First-principles data

crystal  space group  system  theory  remark  result  measured
trigonal Cs2PtC2  P-3m1  [0001] axis strained uniaxially by +4.5%  DFT (PBE)  doubtful  mh* (harmonic average over directions) 0.567 m_0  -
PtFe3  P4/mmm  on the lattice of MnFe3  DFT (PBEsol)  -  density of states N(E) averaged over approximately EF ± 0.2 eV 1.311 states/eV per atom; Fermi-surface average of vF 2.432 10⁵ m/s; spin polarisation in the vicinity of the Fermi level -13.88 %; maximum local spin moment 2.111 μB  unstrained PtFe3 (Cu3Au type, Pm-3m): ordered moment = 2.7 μB (for Fe, 4.2 K, atomically ordered)
Zr2V3Au3  P63/mcm  -  DFT (PBE)  -  lattice parameter a 8.091 Å; lattice constant c 5.225 Å  -
tetragonal TiNbC2  P4/mmm  -  DFT (PBE)  -  elastic tensor component C13 107.1 GPa; elastic tensor component C33 632.6 GPa; elastic tensor component C44 185.2 GPa; Drude ħω_p (rms average over x, y and z) 5.848 eV; ωp (basal plane) 5.787 eV; bare c-axis plasma frequency ωp,c 5.968 eV  -
4H-SnS2  P63mc  -  MACE-MPA-0+D3(BJ) (machine-learned potential)  -  atomic volume 22.2 Å³ per atom  -
RhCo3Ni4Al8  P4/mmm  +2.25% shear strain between [110] and [001]  DFT-LDA  -  density of states N(E) averaged over approximately EF ± 0.4 eV 0.503 states/eV per atom; E_strain 2.568 meV atom⁻¹; τ_shear 3.185 GPa  -
rhombohedral Bi3AlO6  R3  biaxially strained by +1.5% in the (0001) plane  PBE0@PBE  -  calculated lowest direct bandgap 4.176 eV  -
tetragonal perovskite BaTiO3  -  biaxially strained by +1.6% in the (110) plane  DFT-LDA  -  atomic volume 12.6 Å³ per atom  unstrained BaTiO3 (P4mm): volume = 12.86 Å³/atom (diffraction)
orthorhombic BaSnO3  Cmmm  lattice fixed to that of PbSnO3  DFT (PBE)  -  bulk modulus K 148 GPa  unstrained BaSnO3 (cubic, Pm-3m): bulk modulus = 145.87 GPa (ceramic, 298 K, about 95% dense, derived from measured E and G)
Ti2Ag  I4/mmm  +1% biaxial strain in the (001) plane  rev-vdW-DF2  -  atomic volume 17.2 Å³ per atom  -
trigonal In2BAs3  P3m1  biaxially strained by +3% in the (0001) plane  DFT (PBE)  -  strain perpendicular to the (0001) plane -1.451 %  -
tetragonal Sr2CuO4  I4/mmm  uniaxial [001] strain of +3%, laterally clamped  DFT-LDA  -  E_strain 7.793 meV atom⁻¹; uniaxial stress (tension positive) 6.513 GPa  -
monoclinic NiCu3  C2/m  +2.25% (001) biaxial strain, out-of-plane dimension fixed  EAM (force field)  -  E_strain 11.62 meV atom⁻¹; mean in-plane stress σ∥ (positive = tensile) 6.790 GPa  -
ordered In0.5Ga0.5Se  -  nanosheet  revTPSS  doubtful  electron affinity (EA) 4.34 eV  -
zinc-blende CdTe  F-43m  +2% biaxial strain in the (111) plane  GW (G0W0 from PBE)  -  calculated energy band gap 0.94 eV  unstrained CdTe (zinc blende, F-43m): band gap = 1.5 eV
tetragonal Ca2InTaO6  P4/mmm  -  HSEsol  -  calculated energy band gap 2.42 eV  -
cubic MoCo3  Pm-3m  -  PET-OMat-S (machine-learned potential)  -  longitudinal wave speed cL in a polycrystal 6.362 km s⁻¹; transverse acoustic velocity vT in polycrystalline form 3.488 km s⁻¹; elastic Debye temperature θD 513.2 K  -
TaMoS2Se2  P3m1  -  PBE+D3(BJ)  -  atomic volume 19.3 Å³ per atom  -
tetragonal NaCuHfN2  P-4m2  -  r2SCAN meta-GGA  -  atomic volume 15.3 Å³ per atom  -
Sr2H2ClBr  P4mm  +2.25% shear strain between [110] and [001]  SevenNet-l3i5 (machine-learned potential)  -  E_strain 0.697 meV atom⁻¹; τ_shear 0.464 GPa  -
K2SnGeO4  C2  -  SevenNet-0 (machine-learned potential)  -  atomic volume 17.8 Å³ per atom  -
tetragonal CrNbC2  P4/mmm  -  DFT (PBEsol)  -  ΔEf -0.16 eV per atom  -
rock-salt ZrN  -  -  DFT (PBEsol)  doubtful  elastic tensor component C11 589.5 GPa  C11 = 471 GPa (rock salt)
tetragonal ordered ZnS0.5Te0.5  P-4m2  biaxially strained by -1% in the (001) plane  PET-OMAD-S (machine-learned potential)  -  E_strain 1.329 meV atom⁻¹; mean in-plane stress σ∥ (positive = tensile) -0.889 GPa  -